Calculated properties

Calculations on body-centered cubic Ag₃PO₄ with MACE-MPA-0 (machine-learned potential) yield a volume of 14.4 Å³/atom. Experiment gives it a volume of 13.68 Å³/atom (diffraction).

Calculations on CrPd₃ (I4/mmm) (-1.6% biaxial strain in the (001) plane) with GGA-PBEsol yield a (001) out-of-plane strain of 1.900 %.

Calculations on NiAs-type NbS with PET-OMAD-S (machine-learned potential) yield a bulk modulus B of 178 GPa.

Calculations on InSb (Cmcm) (+2% biaxial strain in the (100) plane) with HSE06 hybrid DFT yield a theoretical E_gap of 0.00 eV. Experimentally, unstrained InSb (F-43m) has a band gap of 0.17 eV (298 K).

With DSH, we obtain for NaYbO₂ (R-3m) (remark: 4f levels left out) a theoretical Eg (direct) of 7.393 eV. In the lab, NaYbO2 (R-3m) shows a band gap of 4.5 eV (optical absorption).

Calculations on CaMg₅As₄ (P-3m1) with PET-MAD-S 1.6 (machine-learned potential) yield a G_Hill of 31.85 GPa, an isotropic Young's modulus in the Voigt–Reuss–Hill (VRH) scheme of 79.93 GPa, an elastic constant C11 of 107.3 GPa, an elastic constant C12 of 41.61 GPa, an elastic constant C13 of 24.93 GPa and an elastic constant C33 of 94.75 GPa.

Calculations on Co2NiAl4 (R-3m) with r2SCAN meta-GGA yield a heat of formation of -0.49 eV/atom.

With PBE0-1/3, we obtain for Ga₂Al₄P₃Sb₃ (P-4m2) (P-4m2 order with 44% unlike pairs) a theoretical Eg (direct) of 2.261 eV.

With rSCAN, we obtain for Ta₂Cr₃C₂N₃ (P3m1) (-2.25% biaxial strain in the (0001) plane, other dimensions held) a theoretical E_gap of 0.00 eV.

With GGA-PBEsol, we obtain for LaYTa₂O₈ (P2) (+2.4% shear strain between [010] and [001]) a theoretical E_gap of 3.90 eV.

With r2SCAN+D3(BJ), we obtain for NbF₅ (P4/n) a volume of 13.2 Å³/atom. As measured, NbF5 (C2/m) has a volume of 14.72 Å³/atom (diffraction).

With HSEsol, we obtain for C₂₈H₁₂F₄N₄O₂S₂ (P-1) (at 1 GPa) (remark: doubtful) a hole eff. mass (directional harmonic avg.) of 1.645 m_0.

With OFR2, we obtain for MnAu9Co2 (P4/mmm) (remark: doubtful: it includes the strain energy of another functional's geometry) a heat of formation of 0.13 eV/atom.

Calculations on B2 MnPd (Pm-3m) (-2.4% biaxial strain in the (001) plane) with HSE06 hybrid DFT (remark: not the ground state; doubtful) yield an energy relative to the unstrained structure of -10.56 meV/atom.

With r2SCAN meta-GGA, we obtain for HfZrN₂ (C2/m) a heat of formation of -2.00 eV/atom.

With HSE06+D3, we obtain for CO₂-III (Cmce) a theoretical E_gap of 8.33 eV.

Calculations on K₅AgO₂Se (P4/mmm) (+2% uniaxial strain along [001]) with HSE06 hybrid DFT yield a theoretical E_gap of 2.74 eV.

Calculations on CaMg₂MnSe₄ (Fmmm) with SCAN+rVV10 yield a magnetic moment of 0.00 Bohr magnetons per atom.

Calculations on C₂H₁₂F₆N₆Ti (C2/m) (+1.2% biaxial strain in the (001) plane) with r2SCAN0 yield a theoretical E_gap of 5.61 eV.

Calculations on La₂Pd₂Ag (Cmmm) (-3% biaxial strain in the (001) plane) with r2SCAN-L yield a density of states N(E) averaged over approximately EF ± 0.2 eV of 0.719 states/eV per atom.

With r2SCAN meta-GGA, we obtain for Ti2CoNiSi2 (R3m) (+3% biaxial strain in the (0001) plane, other dimensions held) an energy relative to the unstrained structure of 26.61 meV/atom and a mean biaxial stress (tension positive) of 9.178 GPa.

With TPSS, we obtain for YCuSi (P4/nmm) (at 1.5 GPa) a density of states N(E) averaged over approximately EF ± 0.2 eV of 0.372 states/eV per atom.

With optB88-vdW, we obtain for C8H7BrO2Ru (P-1) (remark: doubtful: it includes the strain energy of another functional's geometry) a heat of formation of -0.24 eV/atom.

Calculations on C₁₆H₂₈AgN₂O₂ (C2/c) with CAM-B3LYP yield a theoretical Eg (direct) of 1.788 eV.

Calculations on Ru3Co3Ni (I4mm) with r2SCAN meta-GGA yield a density of states N(E) averaged over approximately EF ± 0.2 eV of 0.983 states/eV per atom, a spin polarization near the Fermi level of -18.38 % and a maximum local spin moment of 2.062 μ_B.

With rMS-RPBEl, we obtain for Fe₈PtNi (P3m1) (remark: doubtful: it includes the strain energy of another functional's geometry) a heat of formation of 0.11 eV/atom.

Calculations on C₆H₈N₂O₂ (P2₁/c) (at 6 GPa) with DFT-LDA yield a theoretical E_gap of 1.85 eV.

With WC, we obtain for Ir₄Mn (C2/m) (at 8 GPa) a density of states N(E) averaged over approximately EF ± 0.4 eV of 0.916 states/eV per atom and a maximum local spin moment of 2.007 μ_B.

With PBEsol+U, we obtain for monoclinic double perovskite Sr₂CrSbO₆ (C2/m) (spins parallel) a maximum local spin moment of 2.633 μ_B. When Sr2CrSbO6 (P-1) is measured, the ordered moment is 2.368 μB (for Cr, 2 K, neutron powder diffraction).

Calculations on Ta₃WTi₂C₆ (P-3m1) (+1% uniaxial strain along [11-20]) with optB88-vdW yield a density of states N(E) averaged over approximately EF ± 0.4 eV of 0.336 states/eV per atom.

Calculations on Cd₆S₅Se (R3m) with Stillinger-Weber (force field) yield a G_Hill of 39.60 GPa, an isotropic Young's modulus in the Voigt–Reuss–Hill (VRH) scheme of 97.31 GPa, an elastic constant C11 of 114.7 GPa, an elastic constant C12 of 34.44 GPa, an elastic constant C13 of 30.10 GPa and an elastic constant C33 of 119.1 GPa.

With vdW-DF3-opt1, we obtain for Cu₃PSe₄ (I-42m) a heat of formation of -0.12 eV/atom.